Simulation summary

[rev-vdW-DF2] Pt1 Se4 Sn1 (space group P2/m), biaxial ε∥ = -0.5%, (100) plane: electronic density of states near the Fermi level (within about 0.2 eV) = 0.085 states/eV per atom, ΔE vs. the undeformed cell = 0.423 meV atom⁻¹, mean in-plane stress σ∥ (positive = tensile) = -0.599 GPa
[DFT (r2SCAN)] ordered Mg0.2Zn0.8S (space group R3m): computed lowest direct band-gap energy E_dir = 2.696 eV
[DFT-PBEsol] AlB2-type hafnium diboride (space group P6/mmm), at 4 GPa: electronic density of states near the Fermi level (within about 0.2 eV) = 0.097 states/eV per atom, direction-averaged ωp = 4.798 eV, in-plane Drude plasma frequency = 4.880 eV, Drude ħω_p (c-axis component) = 4.631 eV, direction-averaged resistivity scaling figure of merit (ρ0λ) = 21.34 10⁻¹⁶ Ω m², in-plane ρ0 × λ (⊥ c) = 20.65 10⁻¹⁶ Ω m²
[DFT (r2SCAN)] V12AlSn3 (space group Pmmm) (remark: doubtful): electronic density of states near the Fermi level (within about 0.4 eV) = 1.151 states/eV per atom
[DFT (r2SCAN)] CdHgTe2 (space group P3m1), -3% uniaxial strain along [11-20], other dimensions held: average nearest-neighbor distance = 2.812 Å, shortest Hg–X distance (X in the first shell) = 2.816 Å, maximum first-shell Hg–neighbour separation r_max = 2.825 Å
[B3LYP] rubidium nickel chloride (RbNiCl3) (space group P6_3/mmc), (0001) biaxial strain, ε∥ = -2.25%, ε⊥ = 0: computed bandgap = 3.95 eV
[DFT (LDA)] In4SbP3 (space group P-43m): length of lattice vector a = 5.991 Å, ρ_calc = 5.203 g/cm3, average nearest-neighbor distance = 2.576 Å, shortest Sb–X distance (X in the first shell) = 2.719 Å, maximum first-shell Sb–neighbour separation r_max = 2.719 Å
[MS2] Al1 N3 Sc2 (space group Immm), biaxial ε∥ = +1%, (001) plane: volume = 10.6 Å3/atom
[PBE+D3(BJ)] La1 Lu1 Te6 (space group Amm2), -1.2% [100] uniaxial strain: maximum first-shell Lu–neighbour separation r_max = 3.269 Å, strain averaged over the two transverse directions = 0.444 %
[MACE-MPA-0 (machine-learned potential)] In2GaP3 (space group P3m1), +1% biaxial strain in the (0001) plane: volume = 25.2 Å3/atom
[DFT-PBE] C1 Si1 Ti1 W1 (space group R3m): formation energy per atom = -0.37 eV/atom
[SevenNet-l3i5 (machine-learned potential)] Co7 Fe2 Ni1 (space group P3m1): elastic constant C44 = 103.5 GPa, Poisson's ratio from the Hill-averaged bulk and shear moduli = 0.342, isotropic aggregate VP = 7.426 km s⁻¹, transverse acoustic velocity vT in polycrystalline form = 3.643 km s⁻¹, elastic Debye temperature θD = 560.3 K
[DFT-PBE] Ge3SSeTe (space group Cm), +2.4% uniaxial strain along [001], other dimensions held: computed lowest direct band-gap energy E_dir = 0.236 eV
[DFT-PBE] β-Ge3N4 (space group P63/m): incompressibility = 174 GPa [measured: bulk modulus 218 GPa (β)]
[PBE+D3(BJ)] SnMgSeTe (space group R3m): volume = 32.4 Å3/atom
[PET-MAD-S 1.6 (machine-learned potential)] SiWO4 (space group Cmmm): volume = 9.3 Å3/atom
[DFT-PBE] BaSrZr2O6 (space group Cmmm): formation energy per atom = -3.29 eV/atom
[HSEsol] cubic perovskite SnTiO3: computed bandgap = 1.96 eV [measured: SnTiO3 (R-3): band gap 1.82 eV (powder, diffuse reflectance)]
[HSE06@PBE] molybdenum sulfide selenide (MoSeS) (space group P-3m1), biaxial ε∥ = +1.6%, (0001) plane: computed bandgap = 0.73 eV [measured: MoSeS (P3m1): optical gap 1.78 eV (film, 1 layer, 0 K, photoluminescence of the neutral exciton)]
[vdW-DF-C09] Cd1 O2 Pb1 (space group P4mm), at 1 GPa: computed lowest direct band-gap energy E_dir = 1.377 eV
[MACE-MPA-0 (machine-learned potential)] rock-salt germanium selenide: incompressibility = 62 GPa [measured: GeSe (Pnma): bulk modulus 37.9 GPa]
[HSE06@PBE] ordered Ge1.5Si1.5N4 (space group Cc): computed bandgap = 4.91 eV
[DFT (r2SCAN)] Ir1 Mo3 O8 (space group R-3), biaxial ε∥ = -1.6%, (0001) plane: electronic density of states near the Fermi level (within about 0.4 eV) = 0.217 states/eV per atom, spin polarization ratio near the Fermi energy = 82.55 %, maximum site-projected spin moment = 1.057 μ_B
[DFT-PBE] Al1 O7 Sc1 Si2 (space group C2), (100) biaxial strain, ε∥ = +1.5%, ε⊥ = 0: mean in-plane stress σ∥ (positive = tensile) = 5.071 GPa
[DFT (LDA)] manganese telluride (MnTe) (space group P6_3/mmc), biaxial ε∥ = +1%, (11-20) plane: mean carrier speed at the Fermi energy = 3.201 10⁵ m/s, maximum site-projected spin moment = 4.215 μ_B, ΔE vs. the undeformed cell = 1.034 meV atom⁻¹, mean in-plane stress σ∥ (positive = tensile) = 0.936 GPa [measured: MnTe (P63/mmc): ordered moment 4.62 μB (for Mn, at 2 K, by neutron diffraction, on a single crystal)]
[DFT (LDA)] Al1 Co1 Ru1 (space group F-43m), cell parameters taken from CoCuAl: electronic density of states near the Fermi level (within about 0.2 eV) = 1.012 states/eV per atom, mean carrier speed at the Fermi energy = 1.987 10⁵ m/s, spin polarization ratio near the Fermi energy = 28.01 %, maximum site-projected spin moment = 1.257 μ_B
[DFT (r2SCAN)] ordered Pt3Sb0.5P0.5 (space group I4mm) (remark: doubtful: it includes the strain energy of another functional's geometry): formation energy per atom = -0.11 eV/atom
[DFT-PBE] rock-salt aluminum nitride, biaxial ε∥ = -1%, (001) plane (remark: without LO-TO splitting): highest-frequency Γ mode without LO–TO splitting = 482 1/cm [measured: AlN (F-43m): highest zone-centre phonon 646 cm⁻¹ (film, infrared spectroscopic ellipsometry)]
[PBE+D3(BJ)] normal spinel magnesium orthostannate (remark: doubtful: it includes the strain energy of another functional's geometry): energy per atom referenced to the Imma structure = 18.97 meV atom⁻¹
[DFT (r2SCAN)] CuAl2O4 (space group Fd-3m): magnetic moment per atom = 0.14 Bohr magnetons per atom
[HSE06@PBE] ordered Cd0.5Zn0.5Se (space group P6_3mc): computed bandgap = 1.61 eV [measured: Cd0.5Zn0.5Se (alloy, F-43m): band gap 2.1 eV (experimental value quoted from Adachi's 2009 compilation)]
[AM05] paraelectric LiNbO3 (space group R-3c): computed lowest direct band-gap energy E_dir = 2.510 eV [measured: LiNbO3 (R3c): smallest direct gap 4.12 eV (optical absorption)]